{"compound": "Ba2Au4ZnGaIn2", "space_group": "C222", "system": "-1% biaxial strain in the (001) plane", "method": "r2SCAN", "lowest optical phonon at the zone centre (negative if imaginary) [cm⁻¹]": 20.25}
{"compound": "Ti4Pt", "space_group": "R-3m, no. 166", "method": "r2SCAN", "remark": "without LO-TO splitting", "highest zone-center phonon frequency [cm-1]": 267}
{"compound": "TaWTiC3", "space_group": "R3", "method": "PBEsol", "volume [Å³/atom]": 10.7}
{"compound": "Mo2RhCo", "space_group": "Pmmm", "system": "+1.2% uniaxial strain along [001]", "method": "BLYP", "density of states within about 0.2 eV of the Fermi level [states/eV per atom]": 0.664, "mean Fermi velocity [10⁵ m/s]": 4.563}
{"compound": "Pb2Sn2SSe3", "space_group": "Pmm2, no. 25", "method": "WC", "formation energy [eV/atom]": -0.55}
{"compound": "scandium fluoride", "space_group": "Pm-3m, no. 221", "method": "r2SCAN+D3(BJ)", "volume [Å³/atom]": 16.3, "experimental value": "volume = 16.15 Å³/atom (300 K, diffraction)"}
{"compound": "Sr2CuZn", "space_group": "R3m, no. 160", "system": "+2.4% uniaxial strain along [11-20]", "method": "r2SCAN", "volume [Å³/atom]": 33.0}
{"compound": "CaLaNS", "space_group": "R3m, no. 160", "method": "r2SCAN", "volume [Å³/atom]": 20.8}
{"compound": "Sc2GeSe4", "space_group": "Fd-3m, no. 227", "method": "r2SCAN", "lowest optical phonon at the zone centre (negative if imaginary) [cm⁻¹]": 71.64}
{"compound": "RuNi3Si8", "space_group": "Pm-3m, no. 221", "system": "+2.4% biaxial strain in the (001) plane", "method": "HSE06", "calculated band gap [eV]": 0.00}
{"compound": "Ta5Mo", "space_group": "P4/mmm, no. 123", "method": "r2SCAN", "density of states within about 0.2 eV of the Fermi level [states/eV per atom]": 1.110}
{"compound": "RhCo2Al4", "space_group": "R-3m", "method": "r2SCAN", "lattice constant a [Å]": 4.069, "lattice constant c [Å]": 19.48, "density [g/cm³]": 5.864, "mean distance to the nearest neighbour [Å]": 2.427}
{"compound": "RbSbTe2", "space_group": "R3m, no. 160", "method": "PBEsol", "elastic Debye temperature [K]": 168.4}
{"compound": "Rb2PBr5", "space_group": "I4mm, no. 107", "method": "PBEsol", "shear modulus (Hill average) [GPa]": 6.61, "Young's modulus (Hill average) [GPa]": 16.65, "elastic constant C11 [GPa]": 19.15, "elastic constant C12 [GPa]": 6.20, "elastic constant C13 [GPa]": 8.84}
{"compound": "GaAlSe3", "space_group": "Cc, no. 9", "method": "PBEsol", "remark": "doubtful", "static dielectric constant": 11.0}
{"compound": "MgSb2", "space_group": "Pna21", "method": "PBEsol", "bulk modulus [GPa]": 33}
{"compound": "ZnScAlSe3Te", "space_group": "P1", "method": "PET-OMAD-S (machine-learned potential)", "lowest optical phonon at the zone centre (negative if imaginary) [cm⁻¹]": 55.58}
{"compound": "BaCd2", "space_group": "P6/mmm", "method": "r2SCAN", "remark": "doubtful: it relaxed to a cell whose proportions differ from the given one's by over 8%", "bulk modulus [GPa]": 27}
{"compound": "TiVS3Se", "space_group": "Cm, no. 8", "method": "r2SCAN", "net magnetic moment [μB/atom]": 0.18}
{"compound": "KLuSe2", "space_group": "P-3m1, no. 164", "method": "RS-DDH", "calculated band gap [eV]": 3.34}
{"compound": "SrPtCu4", "space_group": "P-6m2", "method": "TM", "volume [Å³/atom]": 15.9}
{"compound": "Mg5ZnO6", "space_group": "R32, no. 155", "system": "-1% biaxial strain in the (0001) plane", "method": "HSE06", "calculated smallest direct gap [eV]": 4.576}
{"compound": "dititanium nitride", "space_group": "P-3m1, no. 164", "method": "HSE12s", "calculated band gap [eV]": 0.00}
{"compound": "LaRu2In2B", "space_group": "P4/mmm, no. 123", "method": "PBEsol", "bulk modulus [GPa]": 136}